Simulation summary

hexagonal gadolinia (sheared by +1.12% between the [1-100] and [0001] axes) was studied in hybrid DFT (HSE06) (remark: without LO-TO splitting), where its top zone-centre optical mode equals 479 1/cm. As measured, unstrained Gd2O3 (Ia-3) has a highest zone-centre phonon of 569 cm⁻¹ (powder, Raman).
Within DFT (r2SCAN), TiIrAl3 in P3m1 is found to have a ρ0 × λ (∥ c) of 11.38 10⁻¹⁶ Ω m².
trigonal magnesium cadmium oxide (Mg2CdO3) in P-3m1 was studied in HSE06+BSE, where its 589 nm refractive index with excitonic contributions included equals 2.043.
Within DFT (PBEsol), cubic aluminum indium selenide (Al3InSe4) in Pm-3m (+0.8% [110] uniaxial strain) is found to have a cell volume per atom of 21.1 Å³/atom.
Within hybrid DFT (HSE06), trigonal tin mercury sulfide (SnHgS2) in P3m1 (+1% [11-20] uniaxial strain) is found to have a unit-cell parameter a of 3.658 Å, a ρ of 5.191 g/cm3, an average nearest-neighbor distance of 2.831 Å, a shortest Sn–neighbor distance in the first coordination shell of 2.556 Å, a longest center-to-vertex distance in the Sn coordination polyhedron of 2.572 Å and an avg. transverse strain εT of -0.236 %.
tetragonal As2Mn3O2Sr2 in I-4m2 was studied in DFT (PBEsol), where its enthalpy of formation equals -1.34 eV/atom.
Within MS1, monoclinic magnesium sesquicarbide in C2/m is found to have an enthalpy of formation of 0.18 eV/atom. Measurements on Mg2C3 (Pnnm) find a formation enthalpy of 79.5 kJ/mol (298 K).
tetragonal lutetium lithium fluoride (LuLi5F8) in I-4m2 was studied in SevenNet-l3i5 (machine-learned potential), where its cell volume per atom equals 10.1 Å³/atom.
Within DFT (r2SCAN), monoclinic Mg2Se3TeZn2 in Pm is found to have a wavenumber of the lowest-lying optical phonon at the Brillouin zone centre (negative if imaginary) of 49.57 1/cm.
tetragonal GeMgSb2 in I-42d was studied in DFT (r2SCAN), where its enthalpy of formation equals -0.14 eV/atom.
Within DFT (PBEsol), Hg3Cd2Se5 in R3m is found to have a cell volume per atom of 28.6 Å³/atom.
Within DFT (PBEsol), cubic lithium tantalum selenide (Li3TaSe4) in P-43m is found to have a second-order elastic constant C44 of 2.61 GPa, an isotropic Poisson ratio (VRH) of 0.275, a polycrystalline longitudinal sound velocity of 2.173 km/s, an aggregate shear-wave velocity VS of 1.210 km/s and a Debye temperature (elastic) of 129.3 K.
Within DFT (PBEsol), rhombohedral Al5As4N in R3m is found to have a cell volume per atom of 20.2 Å³/atom.
trigonal Al2AsBi2In in P3m1 (lattice parameters set to InAl2AsSb2 values) was studied in hybrid DFT (HSE06), where its density of electronic states g(E) within roughly 0.2 eV on either side of the Fermi level equals 0.039 states/eV per atom.
monoclinic gold silver selenide (AuAgSe4) in P2/c was studied in PET-OMAD-S (machine-learned potential), where its G_VRH equals 18.46 GPa, its aggregate Young's modulus Y (VRH) equals 48.38 GPa, its isotropic Poisson ratio (VRH) equals 0.310, its polycrystalline longitudinal sound velocity equals 2.939 km/s, its aggregate shear-wave velocity VS equals 1.541 km/s and its Debye temperature (elastic) equals 182.9 K.
hexagonal scandium molybdenum tin nitride (ScMoSnN) in P-6m2 was studied in DFT (r2SCAN), where its ab-plane electron-phonon resistivity at 300 K equals 23.18 μΩ cm, its c-axis electron-phonon resistivity at 300 K equals 877.8 μΩ cm, its e-ph coupling constant equals 0.577 and its 300 K electron mean free path equals 7.231 nm.